Simulation summary

Q: What does optB88-vdW give for C15 KBi2?
A: The volume is 37 Å³/atom.

Q: What does r2SCAN meta-GGA give for AgLa in #221?
A: The volume is 28 Å³/atom.
As measured, it has a volume of 26.58 Å³/atom (diffraction).

Task: estimate the GGA-PBEsol result for antifluorite Mg2Si ((001) plane strained biaxially by -0.75%).
Answer: volume 21 Å³/atom
When unstrained Mg2Si (Fm-3m) is measured, the volume is 21.34 Å³/atom (diffraction).

Q: What does revTPSS give for In2PSb in P-4m2?
A: The volume is 30 Å³/atom.